[v2-sregTM] PbSi3Ge4 (R3m), -2.25% biaxial strain in the (0001) plane, other dimensions held: DOS within ~0.2 eV of EF = 0.164 states/eV per atom
[r²SCAN] Ag2InGaSSe3 (P1): mean atomic volume = 25.5 Å³/atom
[PBEsol] PdAuNiSn (P3m1): bulk resistivity at room temperature = 16.0 μΩ cm
[HSE06] LaTaAsO (P4/nmm): mean atomic volume = 19.3 Å³/atom
[PBEsol] Ta₅Ru (Cmmm): calculated band-gap energy = 0.00 eV
[TPSS] TaMoSi (Ima2): DOS within ~0.2 eV of EF = 0.782 states/eV per atom
[r²SCAN+D3(BJ)] WRu (Pmma): mean atomic volume = 14.6 Å³/atom
[PBEsol] SbBN₂ (P-4m2), lattice fixed to that of AlBN₂: calculated band-gap energy = 0.00 eV
[PBEsol] CsRbZnSe (F-43m), lattice fixed to that of CsRbZnTe: softest optical mode frequency at q = 0 (negative if unstable) = 28.08 1/cm, average ε∞ = 6.284, long-wavelength refractive index n∞ averaged over polarisation directions = 2.507, ne − no = 0.000
[r²SCAN+SOC] Cd₃HgZn₂Te₃Se₃ (Cm): mixing enthalpy with respect to Cm Cd₃HgZn₂Te₆ and Cm Cd₃HgZn₂Se₆ = 12.54 meV per atom
[LDA] Cs₂NaInH₆ (Fm-3m): εs = 10.1
[AM05] ordered Ga₀.₂₅Al₀.₇₅N (P-4m2): calculated band-gap energy = 3.13 eV [lab value: Ga0.25Al0.75N (alloy, wurtzite, P63mc): band gap = 5.25 eV (film, 300 K, deep-UV photoluminescence)]
[LDA] TaIrCu (Imm2): DOS within ~0.2 eV of EF = 0.536 states/eV per atom, mean carrier speed at the Fermi energy = 4.643 10⁵ m/s
[PET-OMAD-S (machine-learned potential)] AgHfZn₄ (P6/mmm): GH = 43.86 GPa, modulus of elasticity (Hill average) = 115.3 GPa, elastic stiffness c11 = 191.5 GPa, elastic stiffness c12 = 66.68 GPa, elastic stiffness c13 = 62.73 GPa, elastic stiffness c33 = 169.8 GPa
[vdW-DF2] LiLuS₂ (R-3m): calculated minimum direct band gap = 3.196 eV
[PET-MAD-S 1.6 (machine-learned potential)] Mg₂HgZnS₄ (R3m): GH = 20.18 GPa, modulus of elasticity (Hill average) = 54.48 GPa, elastic stiffness c11 = 92.12 GPa, elastic stiffness c12 = 45.88 GPa, elastic stiffness c13 = 40.90 GPa, elastic stiffness c33 = 105.0 GPa
[rVV10] AlAs (P4/nmm): softest optical mode frequency at q = 0 (negative if unstable) = 98.05 1/cm
[PET-OMAD-S (machine-learned potential)] ZrPd₂Zn (P6₃/mmc): softest optical mode frequency at q = 0 (negative if unstable) = 69.46 1/cm
[PBEsol] CaMg2Sb2 (P-3m1), +0.5% uniaxial strain along [11-20]: mean atomic volume = 27.9 Å³/atom [lab value: unstrained CaMg2Sb2 (P-3m1): volume = 28.51 Å³/atom (diffraction)]
[r²SCAN+rVV10] YPb₂NbO₆ (C2/m): mean atomic volume = 14.2 Å³/atom
[PBEsol] Sn₃Pb₅O₁₂ (P1) (remark: doubtful): direction-averaged hole mass mh (harmonic mean) = 2.856 mₑ
[r²SCAN+D3(BJ)] MoSSe (Cm): unit-cell parameter a = 12.81 Å, b-axis length = 3.237 Å, c = 5.592 Å, mass density = 5.973 g/cm³, average nearest-neighbour interatomic distance = 2.438 Å, β (conventional cell) = 97.07 degrees
[HSE06] CsRbAuF6 (Cm), +1% biaxial strain in the (010) plane: calculated band-gap energy = 0.00 eV
[PET-OMAD-S (machine-learned potential)] CuInSnTe3Se (P1): formation energy = -0.21 eV atom⁻¹
[PET-MAD-S 1.6 (machine-learned potential)] Ga6AlAs7 (R3m): formation energy = -0.47 eV atom⁻¹
[OFR2] Y₃ZrO (Pm-3m): DOS within ~0.2 eV of EF = 1.233 states/eV per atom
[DD-PBE0] Pb₄Se₂TeS (Cm): calculated band-gap energy = 0.77 eV
[r²SCAN+rVV10] ordered Co₅Si₀.₅Ge₀.₅ (C2/m): formation energy = -0.05 eV atom⁻¹
[HSE06] VSe (P63/mmc) (remark: not the ground state): mean atomic volume = 19.4 Å³/atom [lab value: volume = 16.59 Å³/atom (diffraction)]
[HSE06+D3(BJ)] LiSbS₂ (Pnma): mean atomic volume = 20.5 Å³/atom
[SCAN+rVV10] NbPd₂ (Immm): DOS within ~0.2 eV of EF = 0.597 states/eV per atom, mean carrier speed at the Fermi energy = 5.674 10⁵ m/s
[PBEsol] AgPd3AuSn (P1): mean atomic volume = 16.1 Å³/atom